formula	space group	system	functional	remark	result	experimental value
corundum-type Mg4Ta2O9	-	-	AM05	-	average volume per atom 11 Å³ per atom	volume 10.82 Å³/atom (diffraction)
Ba2CuTeO6	C2/m, #12	-	BLYP	it relaxed far from the starting structure; in its own antiferromagnetic order	magnetization M 0.0 μ_B/atom	-
GaF3	R-3c	-	revPBE	-	heat of formation -2.5 eV per atom	formation enthalpy -1163 kJ/mol, or -3.0134 eV/atom (hexagonal)
claudetite (As2O3)	P21/c	-	B3LYP	it relaxed far from the starting structure	a-axis lattice constant 4.726 Å; lattice parameter b 19.289 Å; c 7.213 Å; interaxial angle β 127.42 degrees	a = 4.546, b = 13.001 Å (X-ray diffraction, on the paper's own axes)
L12 LuPt3	Pm-3m	-	r²SCAN+rVV10	-	a-axis lattice constant 4.034 Å	a = 4.027 Å (X-ray powder diffraction)
Heusler Ni2HfAl	Fm-3m	-	revTPSS	-	average volume per atom 14 Å³ per atom	-
β-FeB	-	-	B3LYP	-	average volume per atom 9 Å³ per atom	volume 8.23 Å³/atom (300 K, diffraction)
RbPb2Cl5	P21/c, #14	-	vdW-DF3-opt2	-	heat of formation -1.6 eV per atom	-
orthorhombic Cu2ZnSiS4	-	structure relaxed at the r²SCAN level	DD-RSH-CAM with spin-orbit coupling	-	computed Eg^dir 3.29 eV	smallest direct gap 3.48 eV (wurtz-stannite, single crystal, E parallel to c, extrapolated to 0 K, piezoreflectance)
rock-salt SmTe	Fm-3m, #225	4f electrons not frozen in the core	B3LYP	-	G (polycrystalline average) 21.6 GPa; effective isotropic Young modulus Y 52.6 GPa; orientation-averaged Poisson's ratio 0.218; elastic modulus C11 73.4 GPa; elastic modulus C12 9.9 GPa; elastic modulus C13 9.9 GPa	-
Rb2ZrF6	P-3m1	-	PBE+D3	-	a-axis lattice constant 6.181 Å; c 4.844 Å	a = 6.16, c = 4.82 Å (diffraction)
CsInTe2	C2/c, #15	-	r²SCAN+D4	-	a-axis lattice constant 12.484 Å; lattice parameter b 12.484 Å; c 18.212 Å; interaxial angle β 99.78 degrees	-
NaCl-type KBr	-	r2SCAN+rVV10 optimized structure	HLE17	-	computed Eg^dir 6.11 eV	band gap 7.4 eV
α-MnS	-	-	vdW-DF2	-	a-axis lattice constant 5.291 Å	a = 5.223 Å (rock salt)
alpha-ZrSi	Pnma, #62	-	rev-vdW-DF2	-	heat of formation -0.9 eV per atom	formation enthalpy -0.802 eV/atom (FeB type, 298 K)
EuPd2Si2	I4/mmm, #139	-	r²SCAN0	-	average volume per atom 18 Å³ per atom	-
K2CuIn3Se6	C2/c, #15	-	BLYP	it relaxed far from the starting structure	a-axis lattice constant 11.951 Å; lattice parameter b 11.994 Å; c 22.231 Å; interaxial angle β 97.99 degrees	-
Heusler Co2MnSi	-	-	BLYP	-	average volume per atom 12 Å³ per atom	volume 11.09 Å³/atom (diffraction)
BaTe4O9	C2/c, #15	-	DFT-PBEsol	-	ε∞ 4.63	-
orthorhombic MoO3	-	-	vdW-DF2	without LO-TO splitting	highest phonon wavenumber at q = 0 (without LO–TO splitting) 974 cm⁻¹	highest zone-centre phonon 994 cm⁻¹ (orthorhombic alpha, powder, micro-Raman)
galenobismutite (PbBi2S4)	-	-	HSEsol	-	average volume per atom 24 Å³ per atom	volume 24.86 Å³/atom (diffraction)
ottemannite Sn2S3	-	-	DFT-r2SCAN	-	computed bandgap energy 1.0 eV	band gap 1.1 eV (single crystal, XPS and inverse photoemission)
rock-salt RbH	Fm-3m	-	r²SCAN+D4	-	heat of formation -0.3 eV per atom	formation enthalpy -52.3 kJ/mol (single crystal, 298 K)
aragonite (CaCO3)	-	-	DFT-PBEsol	of the electrons alone, at long wavelengths	index of refraction (n) 1.72; optical birefringence 0.176	refractive index 1.63 (aragonite, at 589 nm, single value), size of the birefringence 0.156 (aragonite, at 589 nm)